Computed values

## Cu2SiO3 (Cmc2_1), (100) plane strained biaxially by -0.8%
HSE06+D3(BJ) results
calculated smallest direct gap: 2.898 eV
energy relative to the unstrained cell: 0.819 meV/atom
mean in-plane stress, positive in tension: -1.067 GPa

## Mg2CdZnTe4 (P-42m)
SevenNet-0 (machine-learned potential) results
volume: 33.6 Å³/atom

## ZnLaScCd (F-43m)
PET-OMat-S (machine-learned potential) results
remark: without LO-TO splitting
top optical phonon: 137 cm-1

## BaPtGa (P-6m2)
HSE06 results
remark: doubtful: it includes the strain energy of another functional's geometry
energy of formation: -0.81 eV/atom

## Ag2CdGeCl6 (R3)
r²SCAN results
lowest optical phonon at the zone centre (negative if imaginary): 34.77 cm⁻¹
mean electronic relative permittivity: 4.260
long-wavelength refractive index (mean over directions): 2.064
birefringence (extraordinary less ordinary index): -0.026

## IrO2 (Pa-3)
r²SCAN results
volume: 9.7 Å³/atom
experimental value: IrO2 (P42/mnm): volume = 10.68 Å³/atom (diffraction)

## TiGeO4 (I4_1/a)
PBEsol results
highest zone-centre vibration of the computed cell: 788.6 cm⁻¹

## BaSrNi2Si2 (Imma)
MACE-MPA-0 (machine-learned potential) results
remark: doubtful: it relaxed to a cell whose proportions differ from the given one's by over 8%
bulk modulus: 21 GPa

## Sn2ZnO3 (C2/m)
BEEF-vdW results
remark: doubtful: so small a gap may close between the k-points
calculated band gap: 0.07 eV

## Pd3Cd (Pm-3m)
r²SCAN results
remark: without LO-TO splitting
top optical phonon: 199 cm-1

## RbAlTe2 (I4/mcm)
r²SCAN results
density: 4.372 g/cm³
mean distance to the nearest neighbour: 2.870 Å
lattice constant a: 8.915 Å
lattice constant c: 7.027 Å
mean distance from the Rb site to its 10 nearest neighbours: 3.736 Å

## HgIn2SeTe3 (P1)
PBEsol results
hole mass (harmonic mean over directions): 0.125 m_e
shear modulus (Hill average): 14.17 GPa
Young's modulus (Hill average): 36.11 GPa
Poisson's ratio (Hill average): 0.274
longitudinal speed of sound in a polycrystal: 2.662 km/s

## TaPt2Ag (I4/mmm)
LAK results
volume: 16.6 Å³/atom

## GaY2BP4 (Pm)
r²SCAN results
density of states within about 0.2 eV of the Fermi level: 0.157 states/eV per atom

## SrZn2GeSi (I4mm)
PBEsol results
volume: 19.1 Å³/atom

## PdNi3Ge2 (P4mm)
PBEsol results
phonon-limited resistivity at 300 K: 16.2 μΩ cm

## BeGa2Te3Se (P1)
OFR2 results
energy of formation: -0.45 eV/atom

## CsZnTlCl4 (I4mm)
r2SCAN+SOC results
energy of formation: -1.56 eV/atom

## BaAgO4 (P-1)
HSE06 results
calculated smallest direct gap: 2.369 eV

## Pb3SSe2 (C2/c)
r2SCAN+rVV10 results
volume: 28.0 Å³/atom

## Al2B3P4As (R3m)
SOGGA results
energy of formation: -0.14 eV/atom

## TiSi3C4 (P3m1)
GFN1-xTB (tight binding) results
bulk modulus: 189 GPa

## BaCu2Sn (R-3m), on the lattice of BaAu2Sn
HSE06 results
calculated band gap: 0.00 eV

## KRbCdSnCl6 (R3)
HISS+SOC results
volume: 30.0 Å³/atom

## Bi2Te2SeS (P-1)
PBEsol results
remark: without LO-TO splitting
top optical phonon: 257 cm-1

## Sn2Ge5C (Cmm2)
PBEsol results
lowest optical phonon at the zone centre (negative if imaginary): 57.57 cm⁻¹

## BaSrCa2Bi2O (I4mm)
MACE-MPA-0 (machine-learned potential) results
volume: 30.6 Å³/atom

## L12 MnNi3 (Pm-3m), (001) plane strained biaxially by +0.8%
PBEsol+DMFT results
largest lasting moment of a d shell in the paramagnet: 3.453 μB
largest instantaneous moment of a d shell: 3.631 μB

## FeRuRhGe (F-43m)
PBEsol results
density of states within about 0.2 eV of the Fermi level: 0.817 states/eV per atom
mean Fermi velocity: 2.006 10⁵ m/s
spin polarisation near the Fermi level: -72.16 %
largest spin moment on one atom: 3.060 μB

## YAlN2 (P3m1)
PET-OMat-S (machine-learned potential) results
remark: without LO-TO splitting
top optical phonon: 690 cm-1

## WMoAl2 (Pm)
MACE-MPA-0 (machine-learned potential) results
shear modulus (Hill average): 73.00 GPa
Young's modulus (Hill average): 196.2 GPa
Poisson's ratio (Hill average): 0.343
longitudinal speed of sound in a polycrystal: 5.779 km/s
transverse speed of sound in a polycrystal: 2.822 km/s
elastic Debye temperature: 381.7 K

## wurtzite GaP, ε_[11-20] = +0.8%, uniaxial
r²SCAN results
mean transverse strain: -0.170 %